Calculated properties

At the DFT-PBE level, hcp Sn (space group P63/mmc) (at 1.5 GPa) (remark: without LO-TO splitting) shows a highest optical phonon frequency at Γ of 108 cm^-1. Experimentally, Sn (β-Sn, I41/amd) has a highest zone-centre phonon of 126.6 cm⁻¹ (Γ5 mode, zero-pressure value of fit to pressure data, Raman spectroscopy). According to DFT-PBE, LiAg2 (space group Fd-3m, cubic) has a volume of 19.8 Å^3/atom. At the PET-OMAD-S (machine-learned potential) level, TiNbRu4Al2 (space group P4/mmm) (+1% biaxial strain in the (001) plane) shows an energy difference ΔE with respect to the unstrained lattice of 3.611 meV/atom and a half-trace of the in-plane stress tensor (compression negative) of 4.071 GPa. At the DFT-PBEsol level, Ba2TiZrO6 (space group P4/mmm, tetragonal) (on the lattice of Ba2HfZrO6) shows a theoretical smallest valence-to-conduction band gap at the same k-point of 1.912 eV. According to r²SCAN+rVV10, CuSn2ZnO4 (space group P4mm, tetragonal) (at 8 GPa) has an electronic DOS in a window of about ±0.2 eV centered on the Fermi energy of 0.201 states/eV per atom. At the DFT-r2SCAN level, Ru7B3 (space group P63mc, hexagonal) (-1% biaxial strain in the (10-10) plane) shows a volume of 11.3 Å^3/atom. In experiments on unstrained Ru7B3 (P63mc), the volume is 11.37 Å³/atom (diffraction). According to LAK, TiSiC2 (space group P3m1, trigonal) (remark: doubtful: it includes the strain energy of another functional's geometry) has a formation energy of -0.20 eV per atom. At the DFT-PBE level, Pb2HgTe3 (space group Imm2, orthorhombic) shows a volume of 34.5 Å^3/atom. According to DFT-PBEsol, cotunnite-type plumbous fluoride (+0.5% biaxial strain in the (010) plane) has a theoretical smallest valence-to-conduction band gap at the same k-point of 4.463 eV. In experiments on unstrained PbF2 (CaF2 type, Fm-3m), the band gap is 5.0 eV (approximate). According to DFT-PBEsol, TaW2N3 (space group R32, rhombohedral) (+2% biaxial strain in the (0001) plane) has an electronic DOS in a window of about ±0.2 eV centered on the Fermi energy of 0.467 states/eV per atom, an energy difference ΔE with respect to the unstrained lattice of 17.37 meV/atom and a half-trace of the in-plane stress tensor (compression negative) of 13.07 GPa. At the LAK level, Cu3Au-type Pd3Sn (on the lattice of Pd3Ga) (remark: doubtful) shows an electronic DOS in a window of about ±0.2 eV centered on the Fermi energy of 0.194 states/eV per atom. According to DFT-PBEsol, HfTi2N3 (space group P-3m1, trigonal) (-1% uniaxial strain along [0001]) has a theoretical bandgap energy of 0.00 eV. At the DFT-PBE level, MgCdSTe (space group R3m) (+0.5% biaxial strain in the (11-20) plane) (remark: without LO-TO splitting) shows a highest optical phonon frequency at Γ of 255 cm^-1. At the rigid-ion Morse (force field) level, h-magnesium monoxide (space group P63/mmc, hexagonal) (-2.4% biaxial strain in the (11-20) plane) shows an energy difference ΔE with respect to the unstrained lattice of 5.666 meV/atom and a half-trace of the in-plane stress tensor (compression negative) of -3.317 GPa. According to PET-OMat-S (machine-learned potential), Sr2GaAsN4 (space group P4mm, tetragonal) has a formation energy of -0.32 eV per atom. According to DFT-PBEsol, Ba2CoMoO6 (space group Fm-3m) has a magnetization M of 0.30 Bohr magnetons per atom.